DFT results

At the DFT (r2SCAN) level, ordered In0.25Al0.75Sb in Pmm2 (uniaxially strained by -1.6% along [100]) shows a volume of 30.5 Å³/atom. According to vdW-DF-C09, SrPb2Bi in P4/mmm (-1.6% biaxial strain in the (110) plane) has a volume of 30.3 Å³/atom. At the DFT (LDA) level, bismuth selenobromide in P21/m shows an energy of formation of -0.67 eV/atom. According to r2SCAN+SOC, Li2MgHgF6 in R3 has a mean electron mass of 0.64 m_e. At the hybrid DFT (HSE06) level, TmBi2O4Br in P4/mmm (-0.75% biaxial strain in the (001) plane) shows a net moment of 0.25 μB/atom. At the DFT (LDA) level, phosphorus in R-3m (P = 2 GPa) shows a volume of 19.6 Å³/atom. In experiments on P (Cmce) at ambient pressure, the volume is 19.03 Å³/atom (293 K, diffraction). According to GW (G0W0@PBE), Rb2AgAsF6 in Fm-3m has a computed band gap of 4.32 eV. According to DFT (PBEsol), KInSe in Cmcm (fixed KAuSe cell) has a lowest optical phonon at the zone centre (negative if imaginary) of -77.75 cm⁻¹. According to r2SCAN+D3(BJ), SbBr3 in P-1 has a computed band gap of 3.03 eV. According to DFT (r2SCAN), LiSrP in P4/nmm has an energy of formation of -1.15 eV/atom. According to hybrid DFT (HSE06), Rh2MgIn in P4/mmm has an elastic constant C13 of 102.6 GPa, an elastic constant C33 of 239.1 GPa, an elastic constant C44 of 91.84 GPa, a Poisson's ratio (Hill average) of 0.265, a longitudinal speed of sound in a polycrystal of 5.290 km/s and a transverse speed of sound in a polycrystal of 2.990 km/s. At the DFT (r2SCAN) level, CaSnF6 in P312 (P = 16 GPa) shows a lattice constant a of 4.694 Å, a lattice constant c of 5.011 Å, a density of 4.738 g/cm³, a mean distance to the nearest neighbour of 1.965 Å, a shortest distance from F to its first shell of neighbours of 1.938 Å and a longest distance from F to its first shell of neighbours of 1.938 Å. According to DFT (r2SCAN), La2PtSe in P4/mmm has a computed band gap of 0.00 eV. According to r2SCAN+SOC, MnTiNbAu in P4mm has a density of states within about 0.2 eV of the Fermi level of 0.697 states/eV per atom, a largest spin moment on one atom of 3.578 μB and a largest orbital moment on one atom, in size of 0.020 μB. According to HISS, ordered Ta0.5Nb1.5Ni in Amm2 (ε_biax = -2.4% in the (100) plane) has a density of states within about 0.2 eV of the Fermi level of 0.607 states/eV per atom, an energy relative to the unstrained cell of 8.982 meV/atom and a mean in-plane stress, positive in tension of -3.227 GPa. At the hybrid DFT (HSE06) level, antiperovskite La3InO (uniaxially strained by +1.5% along [110]) shows a density of states within about 0.2 eV of the Fermi level of 0.484 states/eV per atom, an energy relative to the unstrained cell of 1.630 meV/atom and a uniaxial stress, positive in tension of 1.394 GPa.